Computed values

Crystal  Space group  System  Method  Remark  Result  experimental value
barium nickel germanide BaNiGe  #64  (001) slab, 7.7-Å-thick slab  GGA-PBEsol  -  surface energy per unit area 1.14 J m-2  -
copper mercury aluminum telluride CuHg₂AlTe₄  #31  Ni-on-Al substitution (Ni(Al)), substituted fraction x = 1/4  r²SCAN  -  unit-cell parameter a 8.742 Å; b-axis lattice constant 7.638 Å; cell length c 7.326 Å; average distance from the dopant site to its 4 nearest neighbors 2.476 Å; volumetric strain based on volume per atom -1.871 %  -
Hf₃S₃Se₇Sn₂  #156  As-on-S substitution (As(S)) (site 2 of 3), substituted fraction x = 1/9  PET-OMat-S (machine-learned potential)  doubtful: it includes the strain energy of another functional's geometry  substitution energy E_sub 2.58 eV  -
Sr-La-Ag compound SrLa₂Ag  #99  Ba-on-Sr substitution (Ba(Sr)), substituted fraction x = 1/8  r²SCAN  -  average DOS within approximately ±0.4 eV of the Fermi level 1.168 states/eV per atom  -
Sc-Ni-Ga compound ScNiGa₄  #11  Cd-on-Ga substitution (Cd(Ga)) (2-fold site), substituted fraction x = 1/16  r²SCAN  -  unit-cell parameter a 3.984 Å; b-axis lattice constant 6.509 Å; cell length c 7.655 Å; average distance from the dopant atom to the nearest neighboring atom 2.526 Å; volumetric strain based on volume per atom 1.362 %  -
Cu6InGa  P-6m2  neutral Cu vacancy (site 2 of 2), 24-atom cell, from the pure elements  GGA-PBEsol  -  ΔEf 0.69 eV  -
La2Pd2Au3  C2/m  (001) surface, 20.1 Å film  r²SCAN  -  average DOS within approximately ±0.2 eV of the Fermi level 0.421 states/eV per atom  -
calcium rhodium nickel silicide CaRhNiSi₂  #119  (100) slab, 4.0-Å-thick slab  HSE  -  computed VBM–CBM gap 0.00 eV  -
Sc-Rh-Pt-Zn compound ScRhPtZn  #216  (110) slab, 6.6-Å-thick slab  GGA-PBEsol  -  average DOS within approximately ±0.2 eV of the Fermi level 0.370 states/eV per atom  -
ilmenite-type MgGeO3  R-3  -  HSE  -  unit-cell parameter a 4.936 Å; cell length c 13.75 Å; ρ 4.977 g/cm3; mean nearest-neighbour distance 1.892 Å; min. internuclear distance 1.860 Å  a = 4.937, c = 13.741 Å (298 K, X-ray powder diffraction), density 4.97 g/cm³ (ilmenite)
Fe-Co-Ni compound Fe₃Co₂Ni₇  #5  -  SevenNet-0 (machine-learned potential)  -  lowest optical phonon frequency at Γ (imaginary shown as negative) 99.96 cm^-1  -
chromium monosilicide (CrSi)  #129  (100) slab, 10.5-Å-thick slab  r²SCAN  doubtful  work function φ 4.70 eV  CrSi (P213): work function 3.47 eV (298 K)
ordered InP₀.₅As₀.₅  #160  S-on-P substitution (S(P)) (site 1 of 4), substituted fraction x = 1/12  r²SCAN  -  computed E_LUMO − E_HOMO 0.000 eV  -
HfO₆RaSnSr  #216  La-on-Ra substitution (La(Ra)), substituted fraction x = 1/4  r²SCAN  doubtful: the cell's symmetry or starting geometry may have kept it from a lower structure  substitution energy E_sub 0.95 eV  -
ZrCoGe  Pnma  (010) surface, 5.8 Å film  HSE  doubtful: it includes the strain energy of another functional's geometry  surface energy per unit area 2.25 J m-2  -
palladium tin telluride PdSnTe₄  #10  neutral native Sn interstitial (Snᵢ), 24-atom cell, chemical potentials of the pure elements  MS0  doubtful: it includes the strain energy of another functional's geometry  ΔEf 0.73 eV  -
C₃Si₂Ta  #8  neutral Ta vacancy (V(Ta)) (site 1 of 2), 36 atoms per supercell  MN15-L  -  average DOS within approximately ±0.4 eV of the Fermi level 0.174 states/eV per atom  -
Rh2AgSn4  R-3m  Fe substituting for Rh, 1 in 8  GGA-PBEsol  doubtful  total spin magnetic moment of the cell 1.193 Bohr magnetons  -
ordered In₀.₄Al₀.₆P₀.₆As₀.₄  #44  -  MACE-MPA-0 (machine-learned potential)  -  G_VRH 34.17 GPa; polycrystalline Young's modulus (Hill) 89.46 GPa; isotropic Poisson ratio (VRH) 0.309; theoretical Vickers hardness (Hv, empirical model) 5.160 GPa; polycrystalline longitudinal sound velocity 5.669 km s⁻¹; transverse elastic wave velocity in the polycrystal 2.980 km s⁻¹  -
MgZn3O4  I4/mmm  -  r²SCAN  -  formation enthalpy -1.89 eV per atom  -
niobium (Nb)  -  slab cut parallel to the (001) plane, thickness: approx. 14 Å  rMS-RPBEl  -  average DOS within approximately ±0.2 eV of the Fermi level 1.071 states/eV per atom  -
Cd₅STe₅Zn  #25  neutral native Cd interstitial (Cdᵢ), 24 atoms per supercell  HSE  doubtful  total spin magnetic moment of the cell 0.250 Bohr magnetons; largest on-site spin moment 0.013 Bohr magnetons  -
Ti-Mn-Pd-Zn compound TiMnPd₆Zn₈  #139  -  SevenNet-0 (machine-learned potential)  -  highest Γ-point phonon frequency of the simulation cell 202.9 cm^-1  -
V-Rh compound VRh₅  #65  (010) slab, 16.9-Å-thick slab  r²SCAN+SOC  doubtful: it includes the strain energy of another functional's geometry  surface energy per unit area 2.33 J m-2  -